crystal, symmetry, system, method, result, experiment
alpha-sodium disulfide, -, -2% biaxial strain in the (0001) plane, PET-OMAD-S+D3(BJ) (machine-learned potential), mean atomic volume 20.2 Å³ per atom, unstrained NaS (R-3m): volume 26.23 Å³/atom (diffraction)
Cd₃SeTe₂, P3m1, -, PBEsol+D3, theoretical band-gap energy 0.38 eV, -
ZrWSe₂Te₂, P3m1, -, DFT-PBEsol, theoretical band-gap energy 0.00 eV, -
Ga3AlN4, P3m1, "+1% biaxial strain in the (0001) plane, other dimensions held", GW (G₀W₀@PBEsol), theoretical band-gap energy 3.67 eV, "Al0.25Ga0.75N (alloy, amorphous): optical gap 4.1 eV (film, from transmission cutoff near 300 nm, UV-visible transmission)"
Fe2PtPd, P4/mmm, spins alternating (110) planes, DFT-PBE, total magnetic moment per atom 0.00 μB per atom, -
MgAl2ZrO6, R32, at 6 GPa, HSE06@PBE, theoretical band-gap energy 5.69 eV, -
Bi4MnFe7O18, P1, -, PBE+U, total magnetic moment per atom 0.03 μB per atom, -
NbTiSiGe, Pmm2, -, DFT-PBEsol, length of lattice vector a 3.557 angstrom; lattice parameter b 7.570 angstrom; lattice constant c 4.599 angstrom; density 6.478 g cm⁻³; average nearest-neighbor distance 2.591 angstrom, -
VSiC2, P63mc, on the lattice of ZrSiC2, DFT-r2SCAN, D(E) averaged from about 0.2 eV below to about 0.2 eV above EF 0.608 states/eV per atom, -
MoW, Amm2, +0.75% uniaxial strain along [010], DFT-PBEsol, mean atomic volume 15.6 Å³ per atom, -
TiHfGe₂, R3̄m, -, DFT-r2SCAN, D(E) averaged from about 0.2 eV below to about 0.2 eV above EF 0.234 states/eV per atom; average band velocity magnitude at EF 4.580 10⁵ m/s, -
CSi₂, P3̄m1, -0.75% uniaxial strain along [11-20], Tersoff (force field), mean atomic volume 12.7 Å³ per atom, -